Computed values

Within rVV10, TiWSe4 (space group P2/m) is found to have a volume of 22 Å³ per atom.
Within PBEsol, Sr2ScFe3O9 (space group P-3m1) (on the lattice of Sr2LaFe3O9) is found to have a density of states within about 0.4 eV of the Fermi level of 0.359 states/eV per atom, a spin polarisation near the Fermi level of -54.63 % and a largest spin moment on one atom of 2.753 μB.
Within r2SCAN, tetragonal FeNi2Ga (space group P4/mmm) (remark: doubtful) is found to have a volume of 12 Å³ per atom.
trigonal BaSr2Ti3O9 (space group P-3m1) was studied in r2SCAN, where its volume equals 12 Å³ per atom.
Within PBEsol, orthorhombic In2GaS (space group Cmcm) (-3% (010) biaxial strain) (remark: doubtful) is found to have an energy relative to the unstrained cell of 9.873 meV/atom.
monoclinic C4H3N3 (space group Pc) (external pressure of 1.5 GPa) was studied in HSE06+D3(BJ), where its volume equals 10 Å³ per atom. As measured, C4H3N3 (Pc) at ambient pressure has a volume of 10.74 Å³/atom (158 K, diffraction).
Within PBEsol, Mn7Fe2O6 (space group C2/m) (remark: doubtful) is found to have a volume of 10 Å³ per atom.
Ta2Mn3Au (space group P63/mmc) was studied in MACE-MPA-0 (machine-learned potential), where its bulk modulus equals 217 GPa.
cyclohexaselenium (Se) (external pressure of 4.5 GPa) was studied in vdW-DF3-opt2, where its hole mass (harmonic mean over directions) equals 0.195 m_e. Experiment gives Se (trigonal, P3121) at ambient pressure a hole mass of 1.4 m_e (density-of-states).
tetragonal MnPdNiGa (space group I-4m2) was studied in LDA, where its net magnetic moment equals 1.0 μB per atom.
hexagonal NbTe (space group P63/mmc) was studied in PBEsol, where its elastic Debye temperature equals 336.6 K.
HfSiC2 (space group P-4m2) was studied in HSE06, where its volume equals 13 Å³ per atom.